Simulation summary

Experiment gives V2O5 (Pmmn) a highest zone-centre phonon of 992 cm⁻¹ (Raman spectroscopy). According to r²SCAN, α-V2O5 (remark: without LO-TO splitting) has a highest Γ-point phonon frequency of 1055 cm-1.
At the PBEsol level, MgAu2Al [P63/mmc] (remark: without LO-TO splitting) shows a highest Γ-point phonon frequency of 288 cm-1.